DFT results

post-perovskite CaIrO3; r2SCAN, at 300 K with vibrations; volume: 11 Å³/atom [observed: volume = 11.29 Å³/atom (2 K, diffraction)]
W5Si3-type V5Si3; r2SCANh; volume: 13 Å³/atom [observed: volume = 13.21 Å³/atom (diffraction)]
CeRhIn5 intermetallic in P4/mmm; r2SCAN meta-GGA; volume: 24 Å³/atom
Ni3TeO6 in R3; LAK; volume: 11 Å³/atom [observed: volume = 10.34 Å³/atom (diffraction)]
Ni3Ti-type HfPd3; B3LYP; volume: 16 Å³/atom [observed: volume = 15.57 Å³/atom (diffraction)]
FeSi-type RuGe; PET-OMATPES (a learned potential that was trained on r2SCAN), at its own relaxed structure and not DFT's; volume: 14 Å³/atom
Cu12Sb4S13 in I-43m; r2SCAN+rVV10; volume: 19 Å³/atom [observed: volume = 19.00 Å³/atom (295 K, diffraction)]
chalcopyrite CuAlSe2; r2SCAN0; volume: 22 Å³/atom [observed: volume = 21.54 Å³/atom (diffraction)]
SrTa2O6 (strontium tantalum oxide) in Pnma; HSEsol; volume: 13 Å³/atom [observed: volume = 13.12 Å³/atom (diffraction)]
Na6Si3OS8 in P2_1/c; DFT (PBEsol); volume: 22 Å³/atom
CsGeI3 in R3m; r2SCAN+D3; volume: 43 Å³/atom [observed: volume = 42.79 Å³/atom (293 K, diffraction)]
zinc blende BeS in F-43m; r2SCAN-L; volume: 14 Å³/atom
NaInO2 in R-3m; DFT (PBEsol); volume: 12 Å³/atom
witherite (BaCO3); r2SCAN+rVV10; volume: 15 Å³/atom [observed: volume = 15.22 Å³/atom (diffraction)]
Pb4V2O4(Se2O5)(SeO3)4 in Fdd2; rev-vdW-DF2; volume: 15 Å³/atom [observed: volume = 15.07 Å³/atom (296 K, diffraction)]
rutile GeO2; RPBE; volume: 10 Å³/atom [observed: volume = 9.20 Å³/atom (diffraction)]
TlSe-type TlS; optB86b-vdW; volume: 26 Å³/atom [observed: volume = 25.76 Å³/atom (diffraction)]
skutterudite IrAs3; HSEsol; volume: 19 Å³/atom [observed: volume = 18.97 Å³/atom (diffraction)]
Na2Ti2Sb2O in I4/mmm; DFT (PBEsol); volume: 20 Å³/atom [observed: volume = 20.40 Å³/atom (diffraction)]
Sm2Mn3Sb4S12 in C2/m; B3LYP; volume: 24 Å³/atom [observed: volume = 22.05 Å³/atom (293 K, diffraction)]
rock salt NbC in Fm-3m; vdW-DF-cx; volume: 11 Å³/atom [observed: volume = 11.16 Å³/atom (diffraction)]
half-Heusler LuPtBi in F-43m; revPBE; volume: 25 Å³/atom
K2CuNbS4 (potassium copper niobium sulfide) in Fddd; HSEsol; volume: 26 Å³/atom [observed: volume = 26.50 Å³/atom (diffraction)]
antifluorite K2O in Fm-3m; MACE-MPA-0 (a learned potential that was trained on PBE), at its own relaxed structure and not DFT's; volume: 23 Å³/atom [observed: volume = 22.22 Å³/atom (diffraction)]